We ran PBE on Ni₃PtGeSi₃ [No. 6] (+1.2% [010] uniaxial strain) and found that its density of states within about 0.2 eV of the Fermi level is 0.299 states/eV per atom.
When HfSiO₄ (hafnium orthosilicate) [No. 65] is calculated with PET-OMat-S+D3(BJ) (machine-learned potential) (remark: without LO-TO splitting), the top optical phonon is 851 cm-1. Experimentally, HfSiO4 (I41/amd) has a highest zone-centre phonon of 1018 cm⁻¹ (Raman spectroscopy).